{"formula": "Mo-Ti compound Mo₃Ti", "sg": "No. 223", "xc": "PET-OMat-S (machine-learned potential)", "shear modulus (VRH average) [GPa]": 88.70, "Young's modulus (Voigt–Reuss–Hill average) [GPa]": 232.4, "C11 [GPa]": 384.0, "C12 [GPa]": 113.6, "C44 [GPa]": 66.46, "VRH Poisson's ratio": 0.310}
{"formula": "NbC", "sg": "P-6m2", "case": "on the lattice of MoC", "experimental value": "unstrained NbC (Fm-3m): resistivity 20 μΩ cm, electron–phonon coupling constant 0.72; unstrained NbC (cubic (A1), Fm-3m): resistivity 35 μΩ cm", "xc": "r²SCAN", "300 K lattice-scattering resistivity in the basal plane [uOhm cm]": 43.92, "phonon-induced electrical resistivity in the c direction at 300 K [uOhm cm]": 41.04, "EPC constant λ": 1.535, "mean free path of electrons at 300 K [nm]": 1.903}
{"formula": "alpha-Ga", "xc": "revPBE+D3(BJ)", "average DOS within approximately ±0.2 eV of the Fermi level [states/eV per atom]": 0.204, "⟨v_F⟩ [10⁵ m/s]": 7.999}
{"formula": "SiC", "sg": "No. 156", "case": "-2% strain applied along the [1-100] axis", "experimental value": "unstrained SiC (phase not stated): band gap 2.3 eV (298 K, one of two polymorphs)", "xc": "GLLB-SC", "calculated band gap [eV]": 0.82}
{"formula": "zinc-blende GaAs", "sg": "No. 216", "case": "under 8 GPa", "experimental value": "GaAs (F-43m) at ambient pressure: volume 22.59 Å³/atom (diffraction)", "xc": "PBE", "average volume per atom [Å^3/atom]": 21.4}
{"formula": "Zr-Ag compound Zr₂Ag", "sg": "No. 139", "case": "biaxial ε_∥ = +0.75%, (001) plane", "experimental value": "unstrained Zr2Ag (I4/mmm): volume 21.08 Å³/atom (diffraction)", "xc": "AM05", "average volume per atom [Å^3/atom]": 20.7}
{"formula": "tetragonal BaO₂", "sg": "No. 139", "experimental value": "a = 3.806, c = 6.841 Å (C11)", "xc": "PBEsol", "remark": "doubtful", "c [Å]": 6.752}
{"formula": "TiSiC₂", "sg": "No. 115", "xc": "PET-MAD-S 1.6 (machine-learned potential)", "C44 [GPa]": 87.27, "VRH Poisson's ratio": 0.311, "speed of sound (longitudinal, polycrystalline) [km/s]": 9.169, "transverse elastic wave velocity in the polycrystal [km/s]": 4.801, "Debye temperature derived from elastic moduli [K]": 704.6}